DFT results

Ru-Co-Au compound Ru4CoAu4 [I4/mmm, No. 139], -3.6% (100) biaxial strain; MS0; magnetic moment per atom 0.49 μB per atom
WSSe [P3m1]; HSE06@PBE; calculated band gap 0.91 eV; vs experiment: WSSe (P3m1): optical gap = 1.9 eV (film, 1 layer, 0 K, photoluminescence)
γ′-tetracobalt nitride, uniaxial [001] strain of -2%; MS-PBEl; magnetic moment per atom 1.25 μB per atom
Ba2GeS3 [C2/c, No. 15]; DFT (PBEsol) (remark: doubtful); refractive index at a wavelength of 193 nm 1.808